First-principles data

GePbC (space group No. 164); LDA (remark: doubtful: it includes the strain energy of another functional's geometry); E_form 0.90 eV/atom
Pt3Ag (space group No. 166); vdW-DF3-opt1; calculated band gap Eg 0.00 eV
Y4Ni8AlGaGe6 (space group I-42m); r2SCAN; near-Fermi-level density of states (DOS, window half-width ≈ 0.4 eV) 0.572 states/eV per atom; enthalpy of mixing ΔH_mix from the P-4m2 end members Y2Ni4GaGe3 and Y2Ni4AlGe3 -0.410 meV/atom
TmPd2Sn (space group Fm-3m); PET-OMat-S (machine-learned potential); V/N 19.2 Å³ per atom; vs lab value: volume 19.14 Å³/atom (diffraction)